Computed values

Calculations on Na3AlAs2 in Ibam with r2SCAN yield a volume of 24.1 Å³ per atom.
Calculations on BaSrMnWO₆ in F4̄3m with r2SCAN+U yield a volume of 13.5 Å³ per atom.
With r2SCAN+rVV10, we obtain for Mn₃PSe₈ in R3̄m a volume of 21.4 Å³ per atom.
Calculations on La₂SiO₄(CN₂) in P1̄ with r2SCAN yield a volume of 14.1 Å³ per atom.
With r2SCAN, we obtain for Nd₃NiAlS₇ in P6₃ a volume of 21.8 Å³ per atom.
With r2SCAN+rVV10, we obtain for Ca2Bi2Se5 in P-3m1 a volume of 27.8 Å³ per atom.
Calculations on BaMgAsF in P4/nmm with r2SCAN yield a volume of 23.2 Å³ per atom.
Calculations on LuAsO4 in I41/amd with r2SCAN yield a volume of 12.6 Å³ per atom. As measured, LuAsO4 (I41/amd) has a volume of 12.53 Å³/atom (diffraction).
With r2SCAN+U, we obtain for CaMoO3 in P21/c a volume of 12.0 Å³ per atom. Experimentally, CaMoO3 (Pnma) has a volume of 11.84 Å³/atom (diffraction).
With r2SCAN, we obtain for CaGaTaO₅ in C2/c a volume of 13.0 Å³ per atom.
Calculations on TlBiTe₂ in R3̄m with r2SCAN+rVV10 yield a volume of 34.7 Å³ per atom.
Calculations on BaNp(PO₄)₂ in C2/c with r2SCAN yield a volume of 13.2 Å³ per atom.
Calculations on Ni₉O₁₀ in P1̄ with r2SCAN+U yield a volume of 9.4 Å³ per atom.
Calculations on CdSe2O5 in C2/c with r2SCAN yield a volume of 15.2 Å³ per atom. When CdSe2O5 (C2/c) is measured, the volume is 14.89 Å³/atom (298 K, diffraction).
With r2SCAN, we obtain for K3Na(SO4)2 in P-3m1 a volume of 14.4 Å³ per atom. When it is measured, the volume is 14.59 Å³/atom (diffraction).
Calculations on MnTaO₄ in P1̄ with r2SCAN+U yield a volume of 11.1 Å³ per atom.